First-principles data

1. thortveitite-type Mg2As2O7 (110) surface, slab thickness = 5.1 Å: DFT (r2SCAN) (remark: doubtful: the cells may differ in a second way, such as a distortion that only some of them made, so their differences needn't come from the stated change) surface energy 0.70 J/m2
2. GeSi2 (C2/m), (100) surface, 11.8 Å film, hydrogen-capped: DFT (PBE) ionization energy 4.59 eV
3. InGaAl2O6 (Cm): DFT (PBEsol) hole mass (harmonic mean over directions) 3.485 m_e, energy of mixing from GaAlO3 and InAlO3 in the C2/m structure 21.17 meV/atom
4. SnPtSe2S2, sheet: MACE-MPA-0 (machine-learned potential) energy of mixing from SnPtS4 and SnPtSe4 as such sheets 21.33 meV/atom
5. ordered SnS1.5Se0.5 (P3m1), P_S (site 1 of 3), substituted fraction x = 1/12: PBE+D3(BJ) lattice constant a 3.740 Å, lattice constant c 11.23 Å, mean distance from the doped site to its 3 nearest neighbours 2.598 Å, change in volume per atom -2.509 %
6. La5Sn3 (P63/mcm), Ga substituting for Sn, 8.33% Ga: DFT (PBEsol) density of states within about 0.4 eV of the Fermi level 1.165 states/eV per atom
7. TiNbO4 (I-4m2), (100) surface, 7.8 Å film: DFT (LDA) density of states within about 0.2 eV of the Fermi level 0.191 states/eV per atom
8. HfZrTi6N8 (Amm2): DFT (PBEsol) (remark: doubtful: it includes the strain energy of another functional's geometry) energy of mixing from ZrTi3N4 and HfTi3N4 in the Cmmm structure -0.261 meV/atom
9. Pt3Te2 (I4/mmm), sheet, N = 3 layers: rev-vdW-DF2 work function 3.45 eV
10. BiAs (11-20) surface (R3m), slab thickness = 4.2 Å: DFT (PBEsol) mean distance to the nearest neighbour 2.766 Å, distance between the film's outermost nuclei 2.048 Å, shortest distance between two atoms 2.766 Å
11. Ag2CuSn (Pmn21): DFT (PBE) lattice constant a 4.724 Å, lattice constant b 5.094 Å, lattice constant c 5.941 Å, density 9.246 g/cm³, mean distance to the nearest neighbour 2.866 Å, shortest distance between two atoms 2.851 Å
12. 3R-WS2 (R3m), sheet, 2 layers: PBE0@PBE (remark: doubtful) ionization energy 5.79 eV; vs expt.: WS2 (R3m): ionisation energy = 5.74 eV (film, 1 layer)
13. AlAs, (110) film, around 12 angstroms thick, outermost arsenic swapped out for phosphorus: DFT (PBE) electron affinity 4.37 eV
14. YTaO4 (001) surface (P21), slab thickness = 5.4 Å: DFT (PBE) ionization energy 3.57 eV
15. InSe (010) surface (Pnnm), slab thickness = 22.2 Å: DFT (PBE) work function 4.37 eV; vs expt.: InSe (R3m): work function = 4.5 eV ((001) face, XPS secondary-electron cutoff)
16. LuTlAsCl (R3m), sheet, N = 2 layers: HSE06@PBE calculated band gap 1.85 eV
17. TaN (10-10) surface (P-62m), slab thickness = 16.6 Å: AM05 work function 3.90 eV; vs expt.: TaN (phase not stated): work function = 4.3 eV (film, approximate, gate metal)
18. RhPt (R-3m), V_Pt^{×}, 32-atom supercell, Rh-rich conditions: DFT (PBEsol) formation energy 1.47 eV
19. GaAlNP (11-20) surface (P3m1), slab thickness = 8.7 Å: DFT (PBEsol) ionization energy 5.00 eV
20. CoNi2Al3 (P-3m1), (10-10) surface, 14.0 Å film: DFT (PBE) work function 4.21 eV
21. Sn3Ge2Si (P3m1), neutral Ge vacancy (next to 1 Ge and 3 Sn), 24-atom cell, from the pure elements: DFT (PBEsol) formation energy 1.27 eV
22. cubic GaN: DFT (PBE) volume 11.9 Å³/atom; vs expt.: GaN (P63mc): volume = 11.52 Å³/atom (diffraction)
23. Mg2ZnO3 (001) surface (Immm), slab thickness = 9.1 Å: DFT (r2SCAN) (remark: doubtful: it includes the strain energy of another functional's geometry) surface energy 2.28 J/m2
24. AlGaF6 (R-3): WC calculated widest gap near the Fermi level 5.634 eV, calculated gap between filled and empty levels 5.634 eV
25. Si2CGe (P3m1), Sb_Si (3-fold site), substituted fraction x = 1/18: RPBE (remark: doubtful: it includes the strain energy of another functional's geometry) substitution energy 0.45 eV
26. MgSiP2 (010) surface (Pna21), slab thickness = 12.1 Å: DFT (PBEsol) ionization energy 5.63 eV
27. Na2Li2Ta3NbO12 (R3): MACE-MPA-0 (machine-learned potential) bulk modulus 97 GPa
28. cubic TiC: DFT (PBEsol) volume 9.9 Å³/atom; vs expt.: volume = 10.13 Å³/atom (diffraction)
29. Ga3Sc2AlN6 (P31m), (10-10) surface, 14.8 Å film: DFT (PBEsol) electron affinity 2.22 eV
30. YSc2N3 (001) surface (Immm), slab thickness = 4.9 Å: DFT (PBE) work function 3.48 eV
31. ordered ZnTe0.25S0.75 (P-43m): DFT (r2SCAN) volume 21.7 Å³/atom
32. B2 RuSi (110) surface, slab thickness = 4.2 Å: PET-OMAD-S (machine-learned potential) surface energy 1.91 J/m2